AM05 run on delafossite copper gallium oxide [R-3m, #166], uniaxial [11-20] strain of +1.5%, laterally clamped finished: CBM effective mass = 0.44 mₑ
PBEsol run on SrAsH [R3m, #160], +0.75% equibiaxial strain in (0001) finished: CBM effective mass = 0.35 mₑ
PBEsol run on CsK2InBr4 [I4/mmm, #139] finished: CBM effective mass = 0.47 mₑ
r²SCAN run on ramsdellite-type titanium dioxide, uniaxial [010] strain of +1.5% finished: CBM effective mass = 2.69 mₑ [observed: unstrained TiO2 (anatase, I41/amd): electron mass 1 m_e (approximate)]
SCAN run on zinc-blende cadmium selenide, +0.8% equibiaxial strain in (110) finished: CBM effective mass = 0.09 mₑ [observed: CdSe (F-43m): electron mass 0.119 m_e (film, doped, 10.5 nm, 4.2 K, cyclotron resonance)]
PBEsol run on paraelectric barium aluminate, +1.2% equibiaxial strain in (0001) finished: CBM effective mass = 0.43 mₑ
LDA run on C20H20S2 [P-1, #2], pressurized to 1 GPa (remark: doubtful) finished: CBM effective mass = 2.96 mₑ
rev-vdW-DF2 run on Bi2Te3 (bismuth telluride) [P-3m1, #164], -1% equibiaxial strain in (0001) finished: CBM effective mass = 0.11 mₑ [observed: unstrained Bi2Te3 (tetradymite, R-3m): electron mass 0.58 m_e (density-of-states)]
LAK run on PbCoF4 [C2/m, #12] (remark: doubtful) finished: CBM effective mass = 2.31 mₑ
TM run on BaCrO4 [I41/a], -1.5% uniaxial strain along [100] finished: CBM effective mass = 2.98 mₑ
r²SCAN+D3(BJ)-ATM run on C13H10N4O5 [C2] (remark: doubtful) finished: CBM effective mass = 3.90 mₑ
PBEsol run on SnO2 [I4/m], +1.12% shear strain between [100] and [001] finished: CBM effective mass = 0.30 mₑ [observed: unstrained SnO2 (P42/mnm): electron mass 0.3 m_e (density-of-states)]
HLE17 run on SrO2 (strontium peroxide) [Pnma, #62], +1% equibiaxial strain in (010) (remark: doubtful: the k-points may have missed a band edge, or a crossing of bands) finished: CBM effective mass = 1.40 mₑ
GLLB-SC run on Y6WS12 [R-3, #148], under biaxial strain of -2.4% in the (0001) plane, other dimensions fixed finished: CBM effective mass = 0.81 mₑ
WC run on YScCu2O2Se2 [P4mm, #99] finished: CBM effective mass = 1.90 mₑ
r²SCAN+D3(BJ) run on C6H8N8O8 [C2/m, #12], pressurized to 3 GPa finished: CBM effective mass = 1.36 mₑ